DFT results

## CdGeIn2N4 [No. 121]
HSE06+D3 results
mean atomic volume: 13.9 Å³ per atom

## GeIn2P4Zn [No. 121]
r2SCAN+rVV10 results
mean atomic volume: 22.5 Å³ per atom

## GdI6K3 [No. 14]
r2SCAN+rVV10 results
mean atomic volume: 42.7 Å³ per atom

## BeO (beryllia) [No. 216]
r2SCAN results
mean atomic volume: 6.9 Å³ per atom
lab value: BeO (P63mc): volume 6.90 Å³/atom (diffraction)

## tetragonal lithium yttrium fluoride, spin-paired calculation
r2SCAN+U results
mean atomic volume: 11.9 Å³ per atom
lab value: LiYF4 (I41/a): volume 11.93 Å³/atom (diffraction)

## RhSc5 [No. 12]
PBEsol results
mean atomic volume: 21.2 Å³ per atom

## Na2SiTe4Zn [No. 82]
r2SCAN results
mean atomic volume: 32.8 Å³ per atom

## As2Ni4Sc [No. 136]
r2SCAN results
mean atomic volume: 13.2 Å³ per atom

## beta-Ge2Hg3K2S8
r2SCAN+rVV10 results
mean atomic volume: 25.6 Å³ per atom
lab value: volume 25.76 Å³/atom (293 K, diffraction)

## C2HfTa [No. 166]
r2SCAN+rVV10 results
mean atomic volume: 11.7 Å³ per atom

## N4Sc3Zr2 [No. 166]
r2SCAN results
mean atomic volume: 13.2 Å³ per atom

## calcite-type TiBO3 [R-3c]
r2SCAN results
mean atomic volume: 9.4 Å³ per atom
lab value: volume 9.42 Å³/atom (diffraction)

## BaSnF6 (barium hexafluorostannate) [No. 148]
rev-vdW-DF2 results
mean atomic volume: 14.8 Å³ per atom

## CdMg2Te3 [No. 36]
r2SCAN results
mean atomic volume: 34.3 Å³ per atom

## CaCd3Se4 [No. 121]
r2SCAN+rVV10 results
mean atomic volume: 29.9 Å³ per atom

## ErNiAl4 [Cmcm]
r2SCAN results
mean atomic volume: 16.7 Å³ per atom

## O5PaV [No. 57]
r2SCAN+rVV10 results
mean atomic volume: 13.3 Å³ per atom

## Li2TeO4 (lithium tellurate) [No. 91]
r2SCAN results
mean atomic volume: 10.8 Å³ per atom
lab value: volume 10.82 Å³/atom (diffraction)

## N3Sc2Ti [No. 164]
r2SCAN results
mean atomic volume: 10.6 Å³ per atom

## IrNi7 [No. 225]
PBEsol results
mean atomic volume: 10.9 Å³ per atom

## ZrTiAs [I4/mmm]
r2SCAN results
mean atomic volume: 17.7 Å³ per atom

## Ga2Mg2S3Se2 [No. 164]
r2SCAN results
mean atomic volume: 21.9 Å³ per atom

## GaPd2Y [No. 62]
r2SCAN results
mean atomic volume: 18.2 Å³ per atom

## ordered Mg0.75Hg0.25O [No. 8]
HSE06 results
mean atomic volume: 13.1 Å³ per atom